crystal  symmetry  system  theory  result  expt.
TiSnSi  C2/c  -  DFT-r2SCAN  density 6.07 g/cm^3; formation energy with respect to competing phases 350 meV per atom; cohesive energy E$_c$ 4.38 eV atom⁻¹; density of states at the Fermi energy 0.38 per eV per atom  -
Mn$_2$CoAl  F$\bar{4}$3m  -  DFT-r2SCAN  shear elastic modulus 93 GPa; E-modulus 215 GPa  -
Pr$_2$O$_2$Se  P$\bar{3}$m1  -  the Bethe-Salpeter equation (on r²SCAN's bands)  S$_1$ exciton binding energy (BSE) 0.256 eV; singlet–triplet exchange splitting of the lowest exciton 28.5 meV; energy difference ΔE between the first non-dark singlet state and the lowest singlet state 0.000 meV  -
GaAlSb$_2$  P$\bar{4}$m2  -  HSEsol  ε$_{inf}$ 11.71; minimum optical phonon frequency at q = 0 64 1/cm; maximum phonon frequency ω$_{max}$ at Γ (with NAC) 347 1/cm  -
CaNi$_2$(O$_2$)(PO$_4$)$_2$  C2/m  -  r²SCAN+U  formation energy -2.0 eV atom⁻¹  -
YPdIn  P$\bar{6}$2m  (20$\bar{2}$1) face  DFT-r2SCAN  surface energy γ 1.2 J m-2  -
RbCu$_2$VS$_4$  Ama2  -  an optimally tuned hybrid with spin-orbit coupling  calculated VBM–CBM gap 2.5 eV  band gap 1.45 eV (optical measurement)
LiTa3O8  C2/c  -  DFT-HSE06  calculated lowest direct bandgap 5.11 eV; calculated fundamental gap including spin–orbit effects 4.98 eV; density 8.16 g/cm^3; formation energy with respect to competing phases -5 meV per atom  -